Compound & Space group & System & Theory & Remark & Result & experiment \\
\hline
rutile titanium dioxide & - & - & GW (G0W0@PBE) & - & calculated band-gap energy 3.14 eV & band gap 3.0 eV (rutile, bulk) \\
wurtzite gallium phosphide & - & - & PBEsol & - & lattice constant a 3.831 Å; length of lattice vector c 6.315 Å; calculated density 4.167 g/cm^3; ⟨d$_{NN}$⟩ 2.351 Å; distance from phosphorus to the closest atom in its first coordination shell 2.351 Å; maximum distance from P to its first-shell neighbors 2.361 Å & GaP (P63mc): a = 3.839, c = 6.34 Å (nanostructure, powder X-ray diffraction); GaP (zincblende, F-43m): density 4.13 g/cm³ (300 K) \\
Fe$_{2}$HfTiO$_{6}$ & R3, #146 & 1.5 GPa & LDA & - & volume strain ε$_{V}$ -4.681 % & - \\
Ga$_{2}$PAs & P3m1, #156 & +1.5% biaxial strain parallel to (0001) & PET-MAD-S 1.6 (machine-learned potential) & - & strain energy 4.776 meV atom⁻¹; average in-plane normal stress (+ tensile, − compressive) 2.327 GPa & - \\
Y$_{3}$Sc$_{4}$InN$_{8}$ & Pm, #6 & - & RPBE & doubtful: it includes the strain energy of another functional's geometry & heat of formation -1.34 eV/atom & - \\
InGaSb$_{2}$ & P3m1, #156 & - & PBEsol & doubtful & arithmetic mean of the Voigt and Reuss shear moduli 22.78 GPa; VRH Young's modulus 58.86 GPa; elastic constant C$_{11}$ 77.48 GPa; elastic constant C$_{12}$ 35.75 GPa; elastic constant C$_{13}$ 25.07 GPa; elastic constant C$_{33}$ 98.62 GPa & - \\
Al3B5N8 & Pm & - & r²SCAN & doubtful: it includes the strain energy of another functional's geometry & heat of formation -0.90 eV/atom & - \\
MgCu$_{6}$O$_{7}$ & C2/m, #12 & - & r²SCAN & - & DOS within ~0.4 eV of E$_{F}$ 0.568 states/eV per atom; degree of spin polarisation around E$_{F}$ -24.34 %; largest local spin magnetic moment μ$_{spin}$ 0.568 μB & - \\